Calculated properties

Cs2RhF4Cl2(100) (space group I4/mmm), 10.4 Å film by DFT-r2SCAN => magnetic moment per atom 0.1 Bohr magnetons per atom
CrB-type manganese monoboride by HSEsol => magnetic moment per atom 1.3 Bohr magnetons per atom [experimental value: saturation moment per atom 0.77 μB (10 K, vibrating-sample magnetometry)]
Fe-Co compound Fe5Co3 (space group I4/mmm), (100)-oriented surface, 4.0 Å film by DFT-PBEsol => magnetic moment per atom 2.3 Bohr magnetons per atom
Mn-Fe-Pt-Ni compound Mn4FePtNi4, film with its surfaces parallel to the (110) planes, about 9 Å thick (on the ordered crystal's own axes), with Pd for the outermost Mn by DFT-r2SCAN => magnetic moment per atom 1.9 Bohr magnetons per atom
Ni-Cu compound NiCu5 (space group P-3m1), (11-20)-oriented surface, 6.3 Å film by WC => magnetic moment per atom 0.1 Bohr magnetons per atom
Y2MnAsO8(100) (space group I-4m2), 10.6 Å film by DFT-HSE06 => magnetic moment per atom 0.2 Bohr magnetons per atom
NbCr2Se6 (space group C2/m) by r2SCAN+rVV10 => magnetic moment per atom 0.6 Bohr magnetons per atom
Zr3Mn3Ge2Si, film with its surfaces parallel to the (10-10) planes, about 11 Å thick (on the ordered crystal's own axes) by DFT-PBEsol => magnetic moment per atom 0.7 Bohr magnetons per atom